Calculated properties

[BLYP] tetragonal ordered Sc₀.₅Al₀.₅N in I4₁/amd, no. 141: computed band gap = 1.1 eV
[HSE06@PBE] CdHgS2 in Pca21, (100) surface, 7.2 Å film: computed band gap = 2.2 eV
[PBE] rhombohedral ordered PdSe₁.₂₅S₀.₇₅ in R3, no. 146: computed band gap = 0.0 eV
[r2SCAN] hexagonal TiReSi in P-62m, no. 189: computed band gap = 0.0 eV
[PW91] cubic elpasolite Rb₂KCrF₆, (110) face, 9.5 Å film: computed band gap = 1.9 eV
[HSE06@PBE] monoclinic Mg₂Cd₂HgSe₅ in C2, no. 5: computed band gap = 1.8 eV
[HSE06] monoclinic SnSSe in P2₁/m, no. 11: computed band gap = 1.5 eV; vs experimental value: SnSSe (alloy, P-3m1): band gap = 1.59 eV (nanostructure, diffuse reflectance)
[r2SCAN+rVV10] monoclinic VCrP₂Se₈ in C2, no. 5, 2D sheet, 2 layers: computed band gap = 0.3 eV
[HSE06] cubic BaSrTi₂O₆ in Fm-3m, no. 225: computed band gap = 3.1 eV; vs experimental value: Ba0.5Sr0.5TiO3 (alloy, Pm-3m): optical gap = 3.2 eV (film, spin-coated at 8000 rpm on Si, annealed at 850 C, Tauc plot from reflectance)
[r2SCAN+rVV10] nickeline (NiAs) in P63/mmc, (10-10) surface, 15.6 Å film: computed band gap = 0.0 eV; vs experimental value: bulk NiAs (niccolite, P63/mmc): band gap = 0 eV (metallic, no gap)
[LDA] monoclinic MgV₂O₆ in C2/m, no. 12: computed band gap = 2.4 eV
[HSE06@PBE] rhombohedral BiSbSeTe₂ in R3m, no. 160, 2D sheet, 3 layers: computed band gap = 0.5 eV
[HSE06@PBE] orthorhombic ordered Ge₀.₅Si₀.₅O₂ in Cmmm, no. 65, (100) face, 6.1 Å film: computed band gap = 5.1 eV
[HSE06@PBE] Li3AsO4 in Pmn21: computed band gap = 6.1 eV
[LDA] fluorite-type CoSi₂, (111) face, 9.3 Å film: computed band gap = 0.0 eV
[LDA] rock-salt CsCl in Fm-3m, (110) surface, 7.3 Å film: computed band gap = 3.8 eV; vs experimental value: bulk CsCl (Pm-3m): band gap = 8.3 eV
[revPBE] tetragonal Ta₂Co in I4/mcm, no. 140, (101) face, 3.9 Å film: computed band gap = 0.0 eV; vs experimental value: bulk Ta2Co (C16, I4/mcm): band gap = 0 eV (a metal, no gap)
[LDA] monoclinic Hf₃CN₂ in P2₁/m, no. 11: computed band gap = 0.0 eV
[PBEsol] monoclinic ordered CoSi₀.₂₅Ge₀.₇₅ in Cm, no. 8, (010) face, 9.1 Å film: computed band gap = 0.0 eV
[HSE06@PBE] stishovite (SiO₂), (001) face, 5.4 Å film: computed band gap = 6.3 eV; vs experimental value: bulk SiO2 (P42/mnm): optical gap = 8.75 eV (single crystal, 290 K, optical absorption threshold)
[HSE06@PBE] rhombohedral HfSiC₂ in R3m, no. 160, (11-20) face, 8.3 Å film: computed band gap = 1.4 eV
[PBE0@PBE] wurtzite BN, (10-10) face, 6.6 Å film: computed band gap = 6.2 eV; vs experimental value: bulk BN (phase not stated): band gap = 6.4 eV (300 K, indirect)
[HSE06@PBE] Y3AlO6 in R3: computed band gap = 6.4 eV
[optB86b-vdW] NaO₂, (010)-oriented film, about 8 Å thick, with C for the outermost O: computed band gap = 0.0 eV